crystal & space group & case & theory & computed band gap [eV] & observed \\
\hline
RbLiTa2O6 & P4/mmm & - & GGA-PBE & 2.27 & - \\
orthorhombic TaW3Se8 & Pmm2 & (010) plane strained biaxially by +3% & LDA & 0.00 & - \\
orthorhombic perovskite SrSnO3 & Pnma & - & HSE & 3.43 & band gap 4.0 eV (approximate value) \\
CuSnO2 & P4/nmm & on the lattice of CdSnO2 & SCAN & 0.00 & - \\
tetragonal BaPbO2S & P4/mmm & lattice parameters set to BaSnO2S values & PBE+D3 & 0.00 & - \\
Bi2S3 & - & two-dimensional crystal, lattice parameters set to Bi2Se3 values & HSE06@PBE & 1.41 & - \\
rhombohedral In2CO & R-3m & - & GGA-PBE & 0.00 & - \\
trigonal MgSiP2 & P3m1 & lattice parameters set to MgSiAs2 values & HSE & 0.00 & unstrained MgSiP2 (chalcopyrite, I-42d): band gap 2.34 eV (UV-vis-NIR transmittance) \\
monoclinic Mg6O5S & P2/m & - & r²SCAN & 2.74 & - \\
monoclinic Cd4SSeTe2 & Pm & P = 1 GPa & HSE06@PBE & 1.05 & - \\
hexagonal La8Te & P-62m & - & GGA-PBE & 0.00 & - \\
rhombohedral MoV4C5 & R-3m & P = 8 GPa & GGA-PBEsol & 0.00 & - \\